Computed values

When ordered Mg<sub>0.5</sub>Zn<sub>0.5</sub>O (P3m1, #156) is calculated with PBE+D3(BJ), the enthalpy of formation is -2.12 eV per atom. We ran rigid-ion Morse (force field) on tetragonal zirconia (ε<sub>biax</sub> = -2% in the (001) plane) (remark: doubtful) and found that its volume per atom is 10.7 Å³/atom. When unstrained ZrO2 (P42/nmc) is measured, the volume is 11.13 Å³/atom (diffraction).